First-principles data

formula; space group; system; experimental value; functional; remark; result
CrAs; Pnma; -; -; BLYP; -; bulk modulus 88 GPa
scheelite LuLiF4; -; -; band gap 11.0 eV (scheelite); BLYP; -; calculated band gap 7.39 eV
auricupride (AuCu3); -; -; Debye temperature 284 K; HSEsol; -; Debye temperature 283 K
Hg6Cs2S7; P4_2nm; -; band gap 1.61 eV; vdW-DF-cx; -; calculated band gap 0.68 eV
rhombohedral SbI3; R-3; -; volume 42.20 Å³/atom (diffraction); hybrid DFT (HSE06); -; volume 50.8 Å³ per atom
CdTe; -; -; volume 34.01 Å³/atom (diffraction); PBE+D3; -; volume 34.6 Å³ per atom
cubic BaF2; Fm-3m; -; formation enthalpy -1200 kJ/mol (298 K); optB88-vdW; -; energy of formation -4.13 eV per atom
RbAg2SbS4; P3221; on the r2SCAN+rVV10 structure; -; DD-r²SCANH with spin-orbit coupling; -; calculated least direct gap 2.23 eV
sanmartinite (WZnO4); -; -; volume 11.03 Å³/atom (diffraction); PBEsol, at 300 K with vibrations, on the crystal relaxed again in that; -; volume 11.0 Å³ per atom
B2 CuY; -; -; -; DFT (LDA); -; volume 19.3 Å³ per atom
PtLa; Cmcm; -; formation enthalpy -199 kJ/mol, or -1.03 eV/atom (298 K, high temperature calorimetry); optB86b-vdW; -; energy of formation -1.19 eV per atom
Ag; Fm-3m; -; shear modulus 27 GPa (approximate), Young's modulus 82.7 GPa (isotropic), Poisson's ratio 0.367 (isotropic), C11 122 GPa (cubic, single crystal, 298 K, adiabatic), C12 94 GPa (fcc, single crystal); r²SCAN+D4; -; "isotropic shear modulus 31.5 GPa; isotropic Young's modulus 86.3 GPa; isotropic Poisson's ratio 0.369; elastic constant C11 132 GPa; elastic constant C12 98.8 GPa; elastic constant C13 98.8 GPa"
MoPt2-type Pt2V; -; -; volume 14.39 Å³/atom (diffraction); r²SCAN+D4; -; volume 14.4 Å³ per atom
CsCl-type GaRh; -; -; a = 3.01 Å (CsCl type); HSE06+D3; -; lattice constant a 2.959 Å
Cr2SiO4; Fddd; -; -; BEEF-vdW; in its own antiferromagnetic order; net moment 0.00 μB per atom
Cu2La; P6/mmm; -; -; r²SCAN+rVV10; -; energy of formation -0.17 eV per atom
Rb2AgVS4; Fddd; on the r2SCAN+rVV10 structure; -; G0W0 and the Bethe-Salpeter equation, for the lowest exciton, which may be dark or indirect; estimated for the indirect exciton, with the direct one at 1.78 eV; calculated optical gap 1.69 eV
ZrSrO3; Pnma; -; formation enthalpy -1767.3 kJ/mol (298 K); vdW-DF3-opt2; -; energy of formation -3.54 eV per atom
Tl2Hg3S4; C2/c; -; -; DFT (PBE); it relaxed far from the starting structure; "lattice constant a 12.131 Å; lattice constant b 6.759 Å; lattice constant c 13.827 Å; cell angle β 109.57 degrees"
CdTl4I6; P4/mnc; -; -; r²SCAN0; -; energy of formation -0.83 eV per atom
zincblende CdS; F-43m; -; a = 5.83 Å (cF8); vdW-DF3-opt2; -; lattice constant a 5.866 Å
dimorphite (As4S3); Pnma; -; -; rVV10; -; energy of formation -0.10 eV per atom
CsCl-type IrSc; -; -; volume 16.48 Å³/atom (diffraction); HSE06+D3; -; volume 15.7 Å³ per atom
fluorite-type SrCl2; -; -; -; DFT (r2SCAN); without LO-TO splitting; top optical phonon 183 cm⁻¹
Ni; -; -; volume 10.94 Å³/atom (diffraction); BLYP; -; volume 11.4 Å³ per atom
PbAlO(BO3); Pnma; -; -; r²SCAN, Reuss's bound at 300 K; -; bulk modulus 74 GPa
V3BiPb3O12; Cc; structure from r2SCAN relaxation; -; mTASK; -; calculated band gap 3.42 eV
MoAg2O4; Fd-3m; -; -; PBE+D3; D3 may have made this false; electronic permittivity 5.29
Ag2KSbS3; P-1; -; -; B3LYP; -; calculated band gap 3.07 eV
CaC2-type KO2; -; -; -; B3LYP; -; calculated band gap 2.45 eV
YSi2; P6/mmm; -; a = 3.85, c = 4.14 Å (diffraction); BLYP; -; "lattice constant a 4.169 Å; lattice constant c 4.055 Å"
AlN; -; -; electronic permittivity 4.6; r²SCANh; -; electronic permittivity 4.09